Computed values

[r²SCAN] chalcopyrite cadmium silicon diphosphide, at the lattice parameters of CdGeP2: computed band gap = 1.8 eV; vs experiment: unstrained CdSiP2 (chalcopyrite, I-42d): band gap 2.2 eV (298 K)
[HSE06@PBE] Cd2ZnS3 (#44): computed band gap = 2.2 eV
[PBE] CaMg2Sb2 (#164), ε_[1-100] = +1.2%, uniaxial: computed band gap = 0.7 eV
[mBJ] Al2Hf2O7 (#12): computed band gap = 5.7 eV
[PBEsol+D3(BJ)] stannite CCdTS, +2.4% biaxial strain in (001), no Poisson relaxation: computed band gap = 0.0 eV; vs experiment: unstrained Cu2CdSnS4 (tetragonal, I-42m): band gap 1.39 eV
[PBE] rhombohedral barium titanium oxide (#160), ε_[1-100] = -2.4%, uniaxial: computed band gap = 2.4 eV; vs experiment: unstrained BaTiO3 (tetragonal perovskite): band gap 3.2 eV (approximate value)
[PBEsol] manganese monosulfide (#194), at a pressure of 10 GPa: computed band gap = 0.0 eV
[AM05] L21 Co2MnSi, +2.25% shear, axes [110] and [001]: computed band gap = 0.0 eV; vs experiment: unstrained Co2MnSi (full-Heusler, Fm-3m): band gap 0 eV (metallic, no gap)
[LDA] Pd (Fm-3m), -1% biaxial strain in the (001) plane: computed band gap = 0.0 eV; vs experiment: unstrained Pd (Fm-3m): band gap 0 eV (a metal, no gap)
[LDA] Ga5InN6 (#156): computed band gap = 0.8 eV
[HSE06@PBE] InGa2AlO6 (R3), -1% biaxial strain in the (0001) plane: computed band gap = 4.2 eV
[HSE06] ordered Li0.8Na0.2F (#139), at the lattice parameters of Li4AgF5: computed band gap = 9.1 eV
[vdW-DF-cx] Ba4Zr3SnO12 (#123): computed band gap = 2.7 eV
[PBEsol] LaSc2AlO6 (#31): computed band gap = 3.7 eV
[revPBE] IrPdGeSi (#6), biaxial ε_∥ = +1.2%, (100) plane: computed band gap = 0.0 eV
[HSE06@PBE] ordered In0.5Ga0.5AlO3 (#146), ε_[11-20] = +1.5%, uniaxial: computed band gap = 4.7 eV
[HSE03] YInAl2N4 (Pmmm): computed band gap = 1.9 eV
[GW (G0W0@PBE)] wurtzite aluminium arsenide (#186): computed band gap = 2.4 eV; vs experiment: AlAs (zincblende, F-43m): band gap 2.15 eV (300 K, indirect)
[r²SCAN] ordered Hf0.4Zr0.6O2 (#166), at a pressure of 5 GPa: computed band gap = 3.9 eV
[r²SCAN+rVV10] GST-124, two-dimensional (2D) nanosheet: computed band gap = 0.6 eV
[PBEsol] Al2NP (R3m), +0.8% uniaxial strain along [1-100]: computed band gap = 0.0 eV
[GLLB-SC] potassium silicofluoride (#225), biaxial ε_∥ = -0.5%, (111) plane: computed band gap = 14.1 eV; vs experiment: unstrained K2SiF6 (Fm-3m): optical gap 9.6 eV (powder, 7.3 K, exciton peak in synchrotron VUV luminescence excitation spectrum)
[rev-vdW-DF2] BeLa2Sb2Te (P-6m2): computed band gap = 0.5 eV
[PBEsol] ScZnGaC2 (#115): computed band gap = 0.0 eV
[LDA] Ga2AlN3 (#156): computed band gap = 2.6 eV; vs experiment: Ga2AlN3 (alloy, P63mc): band gap 4.09 eV (film, photoluminescence peak)
[PBEsol] Li9P2N (R-3m), -3% biaxial strain in the (10-10) plane: computed band gap = 0.8 eV
[LDA] In2GaTe2Se (P3m1), -4.5% biaxial strain in the (0001) plane, other dimensions held: computed band gap = 0.0 eV
[HSE06@PBE] MgCdZnSe3 (#156), at the lattice parameters of MgCdZnS3: computed band gap = 2.5 eV
[rev-vdW-DF2] NbWS3Te (#156): computed band gap = 0.0 eV
[revPBE] Ruddlesden–Popper Sr3Ti2O7: computed band gap = 2.0 eV; vs experiment: band gap 3.2 eV (layered perovskite)
[PBEsol] Pb3HfNb2O9 (Cmmm), +1% biaxial strain in the (001) plane: computed band gap = 0.0 eV
[GW (G0W0@LDA)] potassium iodide (#225), ε_[110] = -0.5%, uniaxial: computed band gap = 6.0 eV; vs experiment: unstrained KI (rocksalt, Fm-3m): band gap 6.0 eV